## KNaSnBr<sub>6</sub> (potassium sodium tin bromide) [No. 163]
r²SCAN+rVV10 results
mean Bader charge (K): 0.86 e
mean Bader charge (Na): 0.87 e
mean Bader charge (Sn): 1.82 e
mean Bader charge (Br): -0.59 e

## Ta-Zn compound Ta<sub>8</sub>Zn [No. 139]
r2SCAN meta-GGA results
elastic constant (C11): 237 GPa
elastic constant (C12): 192 GPa
elastic constant (C13): 152 GPa
elastic constant (C33): 261 GPa
elastic constant (C44): 76.9 GPa
elastic constant (C66): 68.3 GPa

## Mg<sub>3</sub>SiO<sub>4</sub>F<sub>2</sub> [No. 62]
r2SCAN meta-GGA results
distance to the next valence band: 0.02 eV

## KZnUTe<sub>3</sub> (potassium zinc uranium telluride) [No. 11]
r²SCAN+rVV10 results
site moments (U): 2.75 μB

## LiGdPo<sub>2</sub> [No. 166]
r²SCAN+rVV10 results
distance to the next valence band of its spin: 0.00 eV

## Ba<sub>3</sub>SrFe<sub>2</sub>O<sub>9</sub> (barium strontium iron oxide) [No. 164]
r²SCAN+U results
energy above hull: 86 meV/atom
density: 5.99 g/cm³

## Rb3AgBe2F8 [P-3m1]
r2SCAN meta-GGA results
field gradient Vzz (Ag): -2.48 ×10²¹ V/m²
field gradient's asymmetry (Ag): 0.00
field gradient Vzz (Be): -0.25 ×10²¹ V/m²
field gradient's asymmetry (Be): 0.00
quadrupole coupling size (Be): 0.314 MHz
highest NQR line (Be): 0.157 MHz

## BaPuS3 [Pnma]
r²SCAN+rVV10 results
magnetisation: 0.34 T

## Li4PbPdO6 [C2]
r2SCAN meta-GGA results
shear modulus: 43.6 GPa
Young's modulus: 113 GPa
Poisson ratio: 0.29
density: 6.03 g/cm³
hydrostatic bulk modulus: 87.9 GPa
universal anisotropy index: 2.1

## Zr-Ni-Ir-Zn compound ZrNiIrZn [No. 119]
r2SCAN meta-GGA results
states at the Fermi level per eV per atom of its element (Zr 4d): 0.46
states at the Fermi level per eV per atom of its element (Ni 3d): 0.25
states at the Fermi level per eV per atom of its element (Ir 5d): 0.18
states at the Fermi level per eV per atom of its element (Zn 3d): 0.009

## Tb<sub>3</sub>CoGaS<sub>7</sub> (terbium cobalt gallium sulfide) [No. 173]
r2SCAN meta-GGA results
volume: 20.5 Å³/atom
lab value: volume = 20.37 Å³/atom (173 K, diffraction)

## Mg-Ni-Cu compound Mg<sub>5</sub>Ni<sub>4</sub>Cu [No. 123]
r2SCAN meta-GGA results
nearest neighbours (Mg–Ni): 2.61 Å
nearest neighbours (Mg–Cu): 2.69 Å